DFT-r2SCAN run on ScNi2CuBe2 (Cmmm) finished: average volume per atom = 12 Å3/atom
optB86b-vdW run on Ba13O12 (I4/m, no. 87) finished: average volume per atom = 22 Å3/atom
optB86b-vdW run on ReF4 (I4/mmm) finished: average volume per atom = 12 Å3/atom
r2SCAN+rVV10 run on Zn2AuInSn2Te8 (P222) finished: average volume per atom = 33 Å3/atom
DFT-HSE06 run on TiGe3O8 (Pmmm, no. 47) finished: average volume per atom = 10 Å3/atom
revTPSS run on Ce2NbCo2 (Immm) finished: average volume per atom = 19 Å3/atom
DFT-r2SCAN run on RbLiMg5Zn2Te8 (C2) finished: average volume per atom = 39 Å3/atom
r2SCAN+rVV10 run on rock-salt SnAs (Fm-3m, no. 225) finished: average volume per atom = 23 Å3/atom
DFT-r2SCAN run on Zn6Mn5Ge3N14 (P3, no. 143) finished: average volume per atom = 11 Å3/atom
DFT-HSE06 run on LuTaO4 (P2/c, no. 13) finished: average volume per atom = 12 Å3/atom; vs expt.: volume 11.92 Å³/atom (diffraction)
r2SCAN+rVV10 run on KIn3Cl6 (Pmc21, no. 26) finished: average volume per atom = 28 Å3/atom
DFT-r2SCAN run on CaGa2O4 (Pna21, no. 33) finished: average volume per atom = 13 Å3/atom; vs expt.: volume 12.69 Å³/atom (diffraction)
r2SCAN+rVV10 run on K3Na3Bi2 (P-4m2, no. 115) finished: average volume per atom = 32 Å3/atom
DFT-r2SCAN run on InAl11O17 (P63/mmc) finished: average volume per atom = 11 Å3/atom
r2SCAN+rVV10 run on Ni3PdIn4 (P-6m2) finished: average volume per atom = 18 Å3/atom
r2SCAN+rVV10 run on VReS4 (Pnma) finished: average volume per atom = 18 Å3/atom